formula  symmetry  system  method  remark  volume per atom [Å3/atom]  experimental value
CrAl<sub>3</sub>  No. 139  under uniaxial strain of +2% in the [001] direction  LDA  not the ground state  13.9  -
ilmenite-type ZnSiO<sub>3</sub>  No. 148  -  r2SCAN  -  9.0  ZnSiO3 (C2/c): volume 11.05 Å³/atom (diffraction)
Nb<sub>2</sub>Mo<sub>2</sub>AgCu<sub>3</sub>  No. 99  biaxially strained by -0.8% in the (001) plane  PBEsol  -  14.8  -
PtCu3  Pm-3m  -3% uniaxial strain along [110]  PBEsol  -  12.3  -
MnIrZn<sub>4</sub>  No. 12  under uniaxial strain of +1% in the [100] direction  PBEsol  -  13.4  -
Ga4Al2PSb5  R3  -1.5% biaxial strain in the (10-10) plane  r2SCAN  -  26.9  -
Ge2STe3  P-3m1  -  r²SCAN+rVV10  -  25.0  -
Al<sub>4</sub>PAsSb<sub>2</sub>  No. 8  under uniaxial strain of +1.5% in the [001] direction  PBEsol  -  25.4  -
RbScGaF<sub>7</sub>  No. 38  under uniaxial strain of -1.2% in the [001] direction  r2SCAN  -  13.4  -
Ta4As5  I4/m  -  SevenNet-l3i5 (machine-learned potential)  -  18.7  -
Co2Pt  P-3m1  -  EAM (force field)  -  12.4  -
LaBi<sub>2</sub>O<sub>4</sub>Cl  No. 123  -  r²SCAN+rVV10  -  17.6  -
In<sub>2</sub>B<sub>2</sub>N<sub>3</sub>As  No. 160  -  r2SCAN  -  12.9  -
Ti<sub>4</sub>RuAu  No. 123  under uniaxial strain of +3.6% in the [001] direction  r2SCAN  -  16.3  -
CdBi<sub>2</sub>S<sub>4</sub>  No. 166  -  HSE06+D3  -  24.5  -
CoNiAgSb<sub>4</sub>  No. 12  biaxially strained by +0.5% in the (010) plane  PET-OMat-S (machine-learned potential)  -  21.1  -